First-principles data

compound	symmetry	system	theory	remark	calculated bandgap [eV]	experiment
matlockite-type SrIF	-	-	DD-r²SCANH with spin-orbit coupling	-	6.55	-
Y-Ir compound YIr	Cmcm	-	r²SCAN+rVV10	-	0.00	-
lithium mercury cadmium chloride Li₈HgCd₃Cl₁₆	Pm	-	r²SCAN+rVV10	-	2.63	-
Ba(OH)Br	Pnma	-	r²SCAN	-	5.06	-
lithium magnesium iridium hydride LiMgIrH₆	F4̄3m	-	HSE	-	4.52	-
cesium gallium fluoride Cs₂GaF₅	I4mm	-	r²SCAN	-	6.37	-
wurtzite ZnS	-	-	HSE	-	3.44	band gap 3.91 eV (2H, 2 K, gap at Gamma)
lead hafnium oxide Pb₂HfO₆	P2₁/c	-	HSE06+D3	-	1.43	-
B2 VRu	-	-	r²SCAN+rVV10	-	0.00	band gap 0 eV (CsCl type, a metal, no gap)
wurtzite ZnTe	-	-	HSE06+D3	-	2.45	ZnTe (P63mc): band gap 2.3 eV (nanostructure, micro-photoluminescence of single nanowires at room temperature)
potassium copper telluride KCuTe	P6̄m2	-	HSE	-	1.62	-
Dy5Pd2Sb	I4/mcm	-	r²SCAN	4f levels left out	0.00	-
MnP-type WP	Pnma	-	r²SCAN	-	0.00	band gap 0 eV (a metal, no gap)
Ac4(AsO3)3(AsO4)	P1	start: r²SCAN	GW (G0W0@r²SCAN)	-	6.01	-
LiHS	P4/nmm	-	HSE	-	3.90	-
ScSb2O4Cl	P4/mmm	-	HSE	-	2.00	-